Calculated properties

According to DFT-r2SCAN, rhombohedral CoHf3Se6 (R-3, #148) has a shortest Co–Se distance of 2.60 angstrom and a shortest Hf–Se distance of 2.68 angstrom.
At the DFT-r2SCAN level, orthorhombic Sr3Mg2In9 (Immm, #71) shows a Sr 4d partial density of states at the Fermi level per eV per Sr atom of 0.46, an In 5s partial density of states at the Fermi level per eV per In atom of 0.090 and an In 5p partial density of states at the Fermi level per eV per In atom of 0.32.
According to DFT-r2SCAN, cubic La4IrZn (F-43m, #216) has a plasma energy of 1.51 eV, a Fermi-surface rms average of vF of 1.88 ×10⁵ m/s and a bulk resistivity × electron mean free path of 43.4 ×10⁻¹⁶ Ω m².
At the r2SCAN+rVV10 level, triclinic C12H17NOZn (P-1, #2) shows a number of electrons in occupied 2p states per C atom of 2.9, a carbon 2p band centre (filled states only, valence band top at zero) of -5.18 eV, a number of electrons in occupied 2p states per O atom of 4.8 and an oxygen 2p band centre (filled states only, valence band top at zero) of -4.41 eV.
According to r2SCAN+U+rVV10, monoclinic Ni(HSeO3)2·4H2O (C2/c, #15) has a VB1–VB2 splitting in the spin channel of the VBM of 0.06 eV.
According to DFT-r2SCAN, rhombohedral Ca4MgZn2 (R-3m, #166) has an absorption cross section per particle volume (C_abs/V) for a small sphere immersed in water, 400 to 700 nm of 37 μm²/μm³ and an absorption cross section per particle volume (C_abs/V) for a small sphere immersed in water, 700 to 1350 nm of 6.1 μm²/μm³.
According to r2SCAN+U, Ce2O3 (P-3m1) has a shear modulus G of 44.8 GPa, a Young's modulus E of 120 GPa, a Poisson's ratio of 0.34, a theoretical density of 6.87 g/cc, a bulk modulus of 121 GPa and a universal elastic anisotropy (AU) of 2.5. In the lab, it shows a density of 6.86 g/cm³ (293 K) and a bulk modulus of 111 GPa (powder, high-pressure X-ray diffraction).
At the r2SCAN+U level, rhombohedral Ra3Fe2O8 (R-3m, #166) shows an energy above the hull (EAH) of 99 meV/atom, a theoretical density of 7.04 g/cc and a formation enthalpy with spin-orbit coupling of -2.013 eV per atom.